Computed values

## Σ29 (423)[11-2] symmetric tilt grain boundary in fluorite CoSi2
r²SCAN results
remark: not checked against measurements; may include another fault beside the boundary; a lower structure may exist
interfacial work of separation: 2.82 J/m^2

## amorphous InGaZnO₄ surface with an OH density of 6.9 nm⁻², reaction O-H* + MoO2Cl2 → O-MoO2Cl* + HCl (first ligand exchange), 1.16 nm² cell
rev-vdW-DF2//r2SCAN+rVV10 results
remark: r2SCAN+rVV10 missed its lab check on barriers; one patch of a glass that a learned potential made
forward reaction barrier from the adsorbed state: 0.70 eV
ΔE_TS with reactants at infinite separation as reference: -0.76 eV
barrier for the back reaction of the adsorbed products: 0.29 eV
effective energy barrier including the desorption step (largest climb from any state to any later state): 0.73 eV

## gas-phase dipolar dissociation e⁻ + RhH(CO) → RhH⁻ + CO⁺ + e⁻
PBE0-D3(BJ)//ωB97X-D3(BJ) results
remark: not checked against measurements
thermochemical threshold at 0 K: 15.28 eV

## gas-phase reaction TaF5(NH2Me) → TaF5 + MeNH2
PBE0-D3(BJ) results
reactant Ta-N distance to the leaving group: 2.311 Å
total Wiberg-Mayer bond index to the leaving ligand: 0.38
relaxed stretching force constant of the bond being broken: 127 N/m
net charge on the dissociating ligand in the undissociated reactant from Bader analysis: 0.15 e
vertical electronic dissociation energy (unrelaxed fragments): 185 kJ/mol

## single Cu adatom on a single pseudomorphic layer of Pd on W(110)
r2SCAN+rVV10 results
remark: the added element's arrangement is assumed
d_min(adatom–Pd) at the lowest-energy adsorption site: 2.46 Å
height above the topmost atom of the clean surface at the most stable adsorption site: 1.76 Å
Bader charge at the most stable site: 0.06 e
abs(m_s) of the adatom from Hirshfeld partitioning, lowest-energy adsorption site: 0.00 Bohr magnetons

## gaseous Ru(acac)(CO)⁻, triplet, anion of: (acetylacetonato)(carbonyl)ruthenium
ωB97M-V//ωB97X-D3(BJ) results
remark: the singlet is spin-contaminated, so the true gap may differ much; a ground state's spin is unsure
singlet–triplet splitting ΔE_ST (singlet minus triplet, no ZPE): 0.11 eV

## wurtzite Al0.75Sc0.25N with Ge on 12.5% of the cation sites and compensating vacancies on 4.17% of the cation sites, stress-free, one quasi-random Al28Sc12Ge6N48 cell
r²SCAN results
remark: the same calculation in r2SCAN+rVV10 missed its lab check
k_t²: 12.6 %

## B₂CI₅La₄ (space group No. 12), r2SCAN structure, axes b < c < a
PBEsol + Boltzmann transport with a constant mean free path results
remark: the same calculation in r2SCAN missed its lab check; without dispersion, so weakly bound layers or chains may lie too far apart; so anisotropic that a polycrystal's value can lie far from the mean; numerically unsure, as it hardly conducts in one direction
1/(e·abs(mean R_H)) at 295 K: 0.131 ×10²² cm⁻³

## layer of adsorbed F atoms on Ni/Si-terminated NiSi(010) (lattice parameters b < a < c), 1.16 nm² cell
harmonic free energies on rev-vdW-DF2 results
remark: not checked against measurements; rough, and ignores reactions; a lower bound, as no denser layer was counted
steady coverage at thermodynamic equilibrium under 10 Pa F₂ at 200 °C: 14.7 per nm²
steady coverage at thermodynamic equilibrium under 10 Pa F₂ at 300 °C: 14.7 per nm²
steady coverage at thermodynamic equilibrium under 10 Pa F₂ at 400 °C: 14.7 per nm²

## C₂H₅* dissociation to CH₃CH* + H* on the Ti₅Si₃(0001) surface exposing both Si and Ti
optB88-vdW//rev-vdW-DF2 results
remark: the same calculation in rev-vdW-DF2 missed its lab check; the program warned about an electronic state; its magnetic state may differ from rev-vdW-DF2's; the barrier may be too low, as DFT didn't follow the whole path
forward barrier E_a,fwd, referenced to the adsorbed reactant: 0.98 eV

## amorphous SiO2 with 4.1 OH per nm², reaction O-H* + GeCl4 → O-GeCl3* + HCl, 1.45 nm² cell, gas at 10 Pa
transition-state theory on rev-vdW-DF2//r2SCAN+rVV10 results
remark: this method missed its lab check on sticking probabilities; a higher saddle may lie on the way; one patch of a glass that a learned potential made; the adsorbed and transition states count from slightly different forms of the surface; the slab has a lower form
Arrhenius E_a of the reaction from the adsorbed state at 250 °C: 0.92 eV
lg(k/s⁻¹) for the reaction starting from the adsorbed state, 250 °C: 2.6

## TiN(100)-supported Ir_6 cluster (bare support), lowest heaped or upright form
r2SCAN+rVV10 results
minimum Ir-Ir interatomic distance in the cluster: 2.40 Å
minimum distance to surface N atoms: 1.98 Å
sum of the Bader charges of the cluster atoms: -1.85 e
net spin magnetisation of the cluster by Hirshfeld partitioning: 1.6 Bohr magnetons
metal–support adhesion energy of the whole cluster, with the free cluster held in its adsorbed shape (positive if bound): 13.62 eV

## the gas-phase addition OsO4 + Si2H6 → OsO2(SiH3O)2
ωB97X-D3(BJ) results
Os Hirshfeld charge (product): 0.80 e
Hirshfeld charge on the less positive Si at the reaction site in the product: 0.36 e
Hirshfeld charge on the more positive Si at the reaction site in the product: 0.39 e

## Al (space group No. 225), in uniaxial strain normal to (110), lateral lattice held
r²SCAN results
remark: past the first instability in r2SCAN
separation of the neighboring aluminum atoms pulled apart most under tensile loading to 18% strain: 3.328 Å
separation of the neighboring aluminum atoms pulled apart most under tensile loading to 21% strain: 3.412 Å
separation of the neighboring aluminum atoms pulled apart most under tensile loading to 24% strain: 3.497 Å
separation of the neighboring aluminum atoms pulled apart most under tensile loading to 27% strain: 3.581 Å
separation of the neighboring aluminum atoms pulled apart most under tensile loading to 30% strain: 3.666 Å
separation of the neighboring aluminum atoms pulled apart most under tensile loading to 33% strain: 3.751 Å

## SiCl₃I/TiSi₂(021) adsorption system (C49 phase, Si outermost layer, axes ordered a < c < b)
detailed balance with unit sticking on optB88-vdW//rev-vdW-DF2 results
remark: the same calculation in rev-vdW-DF2 missed its lab check on binding energies
log10 of the rate constant for desorption in s⁻¹ at 200 °C: 11.5
log10 of the rate constant for desorption in s⁻¹ at 300 °C: 12.3
log10 of the rate constant for desorption in s⁻¹ at 400 °C: 12.9

## amorphous In-Ga-Zn oxide (In:Ga:Zn = 4:2:3), O atom (bonded to 2 In and 2 Zn; 2.68 Å from the defect) at an O vacancy (charge +2; the missing O was bonded to 2 In and 1 Ga; nearest metals In at 2.3 Å, In at 2.3 Å, Ga at 2.4 Å, Zn at 2.6 Å and Zn at 3.4 Å)
r²SCAN results
remark: not checked against measurements; a learned potential made the glass; without the cell's charged background, about 0.2 eV higher per unit of positive charge; with the core hole its sign may differ
initial-state contribution to the O 1s binding energy shift from the average over O atoms in the defect-free film: 0.44 eV
O 1s BE shift (initial state only, same atom, defective minus pristine): 0.50 eV

## L21 Cu₂GaSc
r²SCAN results
unit-cell edge length a: 6.132 Å
observed: a = 6.158 Å (diffraction)

## the reaction IrF6* + H* → IrF5* + HF* on Si-terminated IrSi(011) (axes b < a < c)
RPBE//rev-vdW-DF2 results
remark: this method puts whole depositions too far uphill
reaction energy at infinite separation of the adsorbed species: -0.75 eV

## rearranged m-HfO₂(001) slab with HCl adsorbed on the bare surface at an areal density of 8.5 nm⁻², removal of one surface atom as HfCl4(g), 1.05 nm² cell
r2SCAN+rVV10 results
remark: not checked against measurements; a rebuilt layer, which a real surface needn't reach; an upper bound
ΔE_rem (minimum over sites found, any ligands supplied by the surface): 3.49 eV

## Au grown pseudomorphically on clean WC(0001) with W termination, 1 monolayer
r2SCAN+rVV10 results
work function: 5.43 eV
shortest adlayer–W(substrate) interatomic distance, first adlayer: 2.82 Å
Bader partial charge per atom in the first layer: -0.36 e
abs(μ_spin) per atom (Hirshfeld, top layer): 0.00 Bohr magnetons
top-layer d-band center, ε_d − E_F: -4.05 eV

## amorphous mixed oxide of indium, gallium and zinc in the atomic proportions 2:1:1, Zn atom (bonded to 3 O; to 5 O without the defect; 2.40 Å from the defect) at an O vacancy holding one H (charge -1; as H on metal; the missing O was bonded to 2 Ga and 1 Zn; nearest metals Ga at 1.7 Å, Ga at 1.9 Å, Zn at 2.4 Å, Ga at 2.6 Å and Ga at 3.7 Å)
LAK on r2SCAN geometries results
remark: such values missed their lab check; a learned potential made the glass; the structure isn't a minimum in HSE06; metals trap two of the electrons, and in HSE06 such forms are almost never as stable as charge +1
C_Q(⁶⁷Zn): -24.9 MHz

## amorphous ternary oxide containing indium and zinc in a mole ratio of 1 to 1, Zn atom (neighbours O at 1.89, 1.96, 2.05 and 2.11 Å; H at 1.77 Å; nearest metal In at 3.01 Å; 1.77 Å from the defect) at an O vacancy holding two H (charge +1; as two H on metals; the missing O was bonded to 2 In and 1 Zn; nearest metals Zn at 1.8 Å, In at 2.1 Å, In at 2.2 Å, In at 3.2 Å and In at 3.4 Å)
HSE06 on r2SCAN geometries results
remark: a learned potential made the glass; the structure isn't a minimum in HSE06; the isotropic part lacks core polarization; this form is never the stable one in HSE06
contact hyperfine coupling to the Zn-67 nucleus: -48.4 MHz
⁶⁷Zn hyperfine coupling A_xx (smallest-magnitude principal value): -29.9 MHz
principal value of A(⁶⁷Zn) with the second-largest magnitude: -55.9 MHz
largest-magnitude ⁶⁷Zn A-tensor principal component: -59.2 MHz

## Mo (space group Im-3m), Os on Mo's site at the 1/2⟨111⟩ screw dislocation, Burgers vector 1/2⟨111⟩, line along ⟨111⟩, one defect per 8.1 Å of line
RPBE on PBEsol geometries results
remark: the same calculation in r2SCAN missed its lab check in other metals
defect–dislocation interaction energy, with attraction counted as positive: 0.43 eV

## atomic Ru adsorbed on Al-terminated RuAl(100) precovered with 5.6 CH3 per nm², 1.07 nm² cell
rev-vdW-DF2 results
remark: this method missed its lab check on clean surfaces
formation energy, Ru(s) reference: 1.28 eV
ΔE_ads relative to the clean surface (positive = weaker adsorption): -0.26 eV

## H-terminated Si(111) with one H per top-layer Si atom, etch step (*Si)3SiH + HF(g) → (*Si)3SiF + H2(g) (HF replacing H), 1.15 nm² cell
rev-vdW-DF2//r2SCAN+rVV10 results
remark: r2SCAN+rVV10 missed its lab check on barriers
intrinsic barrier from the adsorbed state: 1.26 eV
saddle-point energy relative to the separated reactants: 1.13 eV
E_TS − E_products(ads): 2.17 eV

## native oxide of tungsten, modeled as amorphous WO₃ with 4.1 OH per nm², reaction [C2H3O2]* + Ru(EtCp)2 → EtCp* + [C2H3O2]Ru(EtCp) (Ru(EtCp)2 = bis(ethylcyclopentadienyl)ruthenium) at a full inhibitor layer of acetic acid (bound by AcOH + OH* → C2H3O2* + H2O; 3.4 per nm²), 1.46 nm² cell
rev-vdW-DF2//r2SCAN+rVV10 results
remark: not checked against measurements; one patch of a glass that a learned potential made
overall reaction energy, separated reactants to separated products: 3.16 eV

## bare Ru(0001), (cyclopentadienyl)tris(dimethylamido)hafnium adsorbed on a full inhibitor layer of trimethoxy(propyl)silane (bound by Si(nPr)(OMe)3 → SiC6H15O3* + ½ H2; 1.9 per nm²), less one molecule per cell,, 1.57 nm² cell, gas at 10 Pa
transition-state theory on optB88-vdW//r2SCAN+rVV10 results
remark: not checked against measurements; with estimated vibrations
log10 θ_eq of the intact molecule at 250 °C, neglecting reactions: -1.6

## SiO2 on Si0.5Ge0.5(001) strained to Si, Si dangling bond (backed by two Si and one Ge, a model of the Pb1 centre) near the interface, 1.0 Å into the Si0.5Ge0.5 from interface 1, total charge +1, reaction: Si-H + H on an anion → bare Si + H2
r2SCAN + harmonic transition-state theory results
remark: one path at one site in one model; the products have a lower arrangement; a lower spin state wasn't relaxed; only H's modes are counted; no tunnelling; the same calculation in HSE06 missed its lab check
k_r,H/k_r,D at 125 °C: 1.9
k_r,H/k_r,D at 400 °C: 1.9

## polar orthorhombic (Pca21) Hf0.5Zr0.5O2 with Sr on 3.12% of the cation sites and compensating vacancies on 1.56% of the O sites, (001) film at -1% biaxial strain, one quasi-random Zr16Hf15SrO63 cell
r2SCAN+rVV10 results
average Z*_Born(Sr): 2.66 e
average Z*_Born(Hf): 5.23 e
average Z*_Born(Zr): 5.30 e
average Z*_Born(O): -2.63 e

## F⁻-induced Si–Ge bond scission in the SiGe model cluster SiH₂(GeH₃)-GeH₃ in water, 3 further explicit waters, etchant at 1 mol/L, associative path
ωB97M-V/SMD//B3LYP-D4 results
remark: this method missed its lab check; no saddle was found, so a constrained structure stands in for it
ΔG_TS2 relative to the free reactants (Si-Ge breaking, T = 25 °C): 70.0 kJ/mol
Gibbs energy of the third activated complex (Si-O bond forming) minus the summed Gibbs energies of the individual reactants at 25 °C: 73.0 kJ/mol

## amorphous mixed oxide of indium, gallium and zinc in the atomic proportions 1:4:1, O atom (neighbours Ga at 1.86 Å (which has 4 O), Ga at 1.87 Å (4 O), Zn at 2.32 Å (5 O), In at 2.42 Å (4 O); 3.23 Å from the defect) at an O vacancy (charge 0; the missing O was bonded to 1 In and 1 Ga; nearest metals Ga at 1.6 Å, In at 1.7 Å, Ga at 2.8 Å, Zn at 3.0 Å and Ga at 3.7 Å)
HSE06 on r2SCAN geometries results
remark: such values missed their lab check; a learned potential made the glass
NQCC C_Q for ¹⁷O: 4.79 MHz
electric-field-gradient (EFG) asymmetry η: 0.55

## an isolated pair of neutral Zn and W atoms, lowest electronic state found, head-on collision, by centre-of-mass energy
scalar-relativistic r2SCAN results
remark: not checked against measurements; lacks spin-orbit coupling, which matters here
classical turning point at 1 eV: 2.057 Å
classical turning point at 3 eV: 1.897 Å
classical turning point at 10 eV: 1.644 Å
classical turning point at 30 eV: 1.378 Å
classical turning point at 100 eV: 1.103 Å